First-principles data

Q: What does DFT-r2SCAN give for delafossite PdCoO2 (R-3m) (+4.5% shear strain between [1-100] and [0001])?
A: The density of states within about 0.2 eV of the Fermi energy is 0.125 states/eV per atom, the strain energy is 3.962 meV per atom and the shearing stress is 2.764 GPa.

Measurements on InGaO3 (β-Ga2O3 type, C2/m) find a band gap of 3.3 eV (approximate).
Q: What does DFT-PBEsol give for monoclinic InGaO3 (C2/c)?
A: The theoretical electronic band gap is 1.40 eV.

Q: What does DFT (LDA) give for tetragonal AuGa2PSe2 (I-4m2)?
A: The V/N is 22.5 Å³/atom.

Q: What does DFT-r2SCAN give for orthorhombic In7Pb5 (Pmm2)?
A: The V/N is 28.6 Å³/atom.

Q: What does DFT-HSE06 give for Na3Ba3As2Bi (P-62m) (at 3 GPa)?
A: The theoretical electronic band gap is 1.36 eV.

Q: What does HISS give for CuAuInAlTe4 (I-4) (+0.8% biaxial strain in the (110) plane)?
A: The theoretical lowest direct band-gap energy E_dir is 1.108 eV, the strain energy is 1.177 meV per atom and the average in-plane stress (σxx + σyy)/2 (tensile > 0) is 0.786 GPa.

Q: What does PET-OMat-S (machine-learned potential) give for InAl3N3Sb (Cm)?
A: The V/N is 16.0 Å³/atom.

Task: estimate the DFT-HSE06 result for orthorhombic Cs2Li2RhO4 (Immm) (+3% biaxial strain parallel to (001)).
Answer: theoretical electronic band gap 1.81 eV

Task: estimate the GFN1-xTB (tight binding) result for trigonal TaW3SSe7 (P3m1) (uniaxially strained by -1% along [11-20]).
Answer: V/N 18.3 Å³/atom

Task: estimate the MS-PBEl result for tetragonal Ba2Cd2As2O (I4/mmm).
Answer: density of states within about 0.2 eV of the Fermi energy 0.114 states/eV per atom

Q: What does HSE06+D3 give for monoclinic C2HgN2Se2 (P21/c) (uniaxially strained by -2% along [010])?
A: The a is 6.109 Å, the lattice parameter b is 4.232 Å, the lattice constant c is 12.13 Å, the D_calc is 4.350 g/cm³, the average nearest-neighbour interatomic distance is 1.540 Å and the shortest Se nearest-neighbour distance is 1.820 Å.

Q: What does GW (G0W0 from r²SCAN) give for MgZnGa2Al2O8 (Imm2) (-0.5% biaxial strain in the (001) plane)?
A: The theoretical lowest direct band-gap energy E_dir is 6.176 eV and the median optical excitation energy is 14.18 eV.

Experimentally, O2 (solid, Pm-3n) has a density of 1.359 g/cm³ (54.36 K, solid at melting point).
Task: estimate the rVV10 result for orthorhombic O (Cmcm) (relaxed from P-1).
Answer: D_calc 2.263 g/cm³, average nearest-neighbour interatomic distance 1.226 Å, lattice constant c 3.088 Å and d_min(O–any atom) 1.226 Å

Task: estimate the DFT-r2SCAN result for monoclinic Pt16ZrBi (C2/m).
Answer: density of states within about 0.4 eV of the Fermi energy 0.875 states/eV per atom, modulus of rigidity (Hill average) 64.13 GPa, Hill-averaged Young's modulus 176.5 GPa, Poisson's ratio (Voigt–Reuss–Hill average) 0.376, speed of sound (longitudinal, polycrystalline) 4.048 km s⁻¹ and polycrystalline transverse sound velocity 1.802 km s⁻¹

Q: What does HSE06+BSE give for tetragonal C2ZnN2 (I-42d) (P = 4 GPa) (remark: doubtful: the result may have an error that comes from the set-up or the analysis)?
A: The E_opt (first bright exciton) is 5.404 eV.

Q: What does DFT-r2SCAN give for In3Ga3PSb5 (Pmm2) (remark: doubtful)?
A: The refractive index at 193 nm is 0.612.

Task: estimate the MACE-MPA-0 (machine-learned potential) result for Ca2Ni6GaC (R-3m).
Answer: V/N 14.4 Å³/atom

Q: What does DFT-r2SCAN give for rhombohedral Mg5SSeTe3 (R3m) (+2.4% uniaxial deformation along [1-100], cell otherwise fixed)?
A: The directionally averaged hole effective mass (harmonic mean) is 0.556 m₀, the strain energy is 3.471 meV per atom and the σ (uniaxial, tension positive) is 1.559 GPa.

Task: estimate the SevenNet-0 (machine-learned potential) result for Cu5AgSe (P4/mmm).
Answer: min. optical phonon freq. at Γ (imag. as negative) 79.18 cm^-1

Q: What does PET-OMat-S (machine-learned potential) give for trigonal CoAg2CuSn4 (P3m1)?
A: The single-crystal elastic constant C44 is 33.85 GPa, the Poisson's ratio (Voigt–Reuss–Hill average) is 0.383, the speed of sound (longitudinal, polycrystalline) is 3.410 km s⁻¹, the polycrystalline transverse sound velocity is 1.483 km s⁻¹ and the Debye temperature from elastic constants is 180.9 K.

Task: estimate the DFT-PBEsol result for orthorhombic Cd2HfZrN4 (Imma) (Imma chemical order, 62% hetero-pairs).
Answer: formation energy from the elements -0.72 eV atom⁻¹

Task: estimate the DFT-r2SCAN result for Pb3ZnS4 (P4/mmm).
Answer: theoretical lowest direct band-gap energy E_dir 0.580 eV

Experimentally, unstrained Co2MnGa (Fm-3m) has a band gap of 0 eV (a metal, no gap).
Task: estimate the MGGAC result for Heusler Co2MnGa (uniaxially strained by -1.6% along [110]).
Answer: theoretical electronic band gap 0.00 eV

Task: estimate the DFT-r2SCAN result for cubic ZrTiCo2 (Fm-3m) (-2.4% biaxial strain parallel to (111)).
Answer: density of states within about 0.2 eV of the Fermi energy 0.597 states/eV per atom, mean magnitude of the group velocity on the Fermi surface 3.375 10⁵ m/s, spin polarisation of the electronic states near the Fermi level 56.32 %, maximum local spin moment 1.392 Bohr magnetons, strain energy 13.29 meV per atom and average in-plane stress (σxx + σyy)/2 (tensile > 0) -5.760 GPa